K2ClI in P4/mmm, no. 123 (under 1 GPa pressure) was studied in DFT-PBEsol, where its lattice parameter a equals 3.925 Å, its length of lattice vector c equals 7.839 Å, its ρ_calc equals 3.308 g cm⁻³, its average nearest-neighbour interatomic distance equals 3.350 Å and its ⟨d⟩ from the Cl site to its 8 NNs equals 3.299 Å.
Ni5PtFe4 in P2/m, no. 10 (under biaxial strain of -3% in the (100) plane) was studied in EAM (force field), where its volume equals 11 Å3/atom.
Within rSCAN, a nanosheet of Bi2As2SeTe5 (remark: doubtful) is found to have an EA of 4.3 eV.
NbHfSi2C4 in P3m1, no. 156 (+1.5% uniaxial strain parallel to [0001]) was studied in DFT-r2SCAN, where its density of states N(E) averaged over approximately EF ± 0.4 eV equals 0.252 states/eV per atom.
Within PBE+U, Y2SbVO7 in Imma, no. 74 is found to have a largest atomic spin magnetic moment of 1.880 Bohr magnetons.
When MgB2 (P6/mmm) is measured, the plasma energy is 6.3 eV (roughly, along c, from the spectral weight below 1.7 eV, at room temperature, by ellipsometry and reflectivity, on a single crystal). When MgB2 (P6/mmm) at ambient pressure is measured, the plasma energy is 6.3 eV (in the basal plane, 295 K, ellipsometry and reflectivity). Within DFT-PBE, AlB2-type MgB2 in P6/mmm (at 6 GPa) is found to have a density of states N(E) averaged over approximately EF ± 0.2 eV of 0.230 states/eV per atom, an average band velocity magnitude at EF of 8.450 10⁵ m/s, a Drude plasma energy ħω_p averaged over directions of 7.192 eV, an unscreened plasma energy in the basal plane of 7.271 eV, a c-axis Drude plasma frequency of 7.032 eV and a bulk resistivity × MFP, directional mean of 8.812 10⁻¹⁶ Ω m².
CaSrTe2 in P4/mmm, no. 123 was studied in PET-OMat-S (machine-learned potential), where its bulk elastic modulus equals 36 GPa.
As measured, unstrained W (Im-3m) has a volume of 15.85 Å³/atom (diffraction). bcc W (under biaxial strain of -3% in the (001) plane) was studied in PET-OMat-S (machine-learned potential), where its volume equals 16 Å3/atom.
Within Stillinger-Weber (force field), ZnHgS2 in P3m1, no. 156 (under biaxial strain of -2.4% in the (0001) plane) is found to have a lowest zone-center optical phonon frequency (negative if imaginary) of 70.16 cm⁻¹.
When SnSSe (alloy, P-3m1) is measured, the band gap is 1.59 eV (nanostructure, diffuse reflectance). Janus SnSSe (under biaxial strain of -0.5% in the (0001) plane) was studied in GW (G0W0@PBE) (remark: doubtful: the step to a band edge, which was taken from another method's bands, may not hold here), where its calculated energy band gap equals 1.3 eV.
Al2GaP2As in P3m1, no. 156 was studied in GW (G0W0@PBE), where its calculated energy band gap equals 2.1 eV.
Ga2B3N3As2 in Cm, no. 8 (under 6 GPa pressure) was studied in DFT-PBE, where its distance from B to its farthest first-shell neighbor equals 1.666 Å and its relative volume change equals -3.545 %.
GaSBr in Pmmn, no. 59 (-2.4% uniaxial strain parallel to [010]) was studied in PBE+D3(BJ), where its distance from S to its farthest first-shell neighbor equals 2.482 Å and its average transverse strain equals 1.180 %.
Zr3HfO8 in Pmm2, no. 25 was studied in DFT-PBE, where its configurational energy (Immm ordering taken as zero) equals -0.003 meV per atom.
Sn3HfO8 in P-4m2, no. 115 was studied in PBE0@PBE, where its calculated energy band gap equals 3.5 eV.
W7Nb in Cmmm, no. 65 was studied in MACE-MPA-0 (machine-learned potential), where its formation enthalpy equals 0.0 eV per atom.
Ge3Si3N8 in C2, no. 5 was studied in DFT-PBE, where its calculated smallest direct gap equals 3.260 eV.
MnGa2S4 in I-4 (spins alternating (110) planes) was studied in DFT-PBEsol, where its magnetization M equals 0.0 μB per atom.
NbZr2CN2 in Cm, no. 8 (ordered, space group Cm, 44% unlike pairs) was studied in DFT-PBEsol, where its configurational energy (Pm ordering taken as zero) equals -7.246 meV per atom.
Within HSE06@PBE, Zn5Ge3O8 in Cm, no. 8 (under 1 GPa pressure) is found to have a calculated energy band gap of 1.3 eV.
Within DFT-PBEsol, Au3TaSe2Te2 in Cmm2 is found to have a lowest zone-center optical phonon frequency (negative if imaginary) of 34.90 cm⁻¹.
Within DFT-PBEsol, SnGe7 in P3m1, no. 156 is found to have a lattice parameter a of 4.079 Å, a length of lattice vector c of 13.44 Å, a ρ_calc of 5.378 g cm⁻³ and an average nearest-neighbour interatomic distance of 2.482 Å.
Si5Ge3 in P-43m, no. 215 was studied in DFT-PBE (remark: without LO-TO splitting), where its highest-frequency Γ mode without LO–TO splitting equals 454 cm⁻¹.
Experiment gives CsBr (Pm-3m) a band gap of 7.3 eV. B2 CsBr was studied in DFT-PBE, where its calculated smallest direct gap equals 4.272 eV.